Calculated properties

formula & symmetry & case & method & result & measured \\
\hline
Ti$_2$HfCN$_2$(110) & #139 & 8.8 Å film & DFT (PBEsol) & density of states within about 0.2 eV of the Fermi level 0.300 states/eV per atom & - \\
titanium dioxide(B) & - & (001) slab, 18.8 Å film & DFT (PBE) & ionization energy 6.91 eV & TiO2 (P42/mnm): ionisation energy = 7.36 eV (single crystal, (001) face, photoelectron spectroscopy) \\
TiCoCuAl & P4mm & (110) surface, 7.9 Å film & DFT (PBEsol) & mean distance to the nearest neighbour 2.427 Å; distance between the film's outermost nuclei 6.276 Å; shortest distance between two atoms 2.316 Å & - \\
NbSeTe & #156 & neutral vacant selenium site (site 3 of 4), 36-atom cell & PBE+D3(BJ) & mean outward shift of the defect site's first shell of neighbours 0.277 Å; largest shift of a host atom 0.609 Å & - \\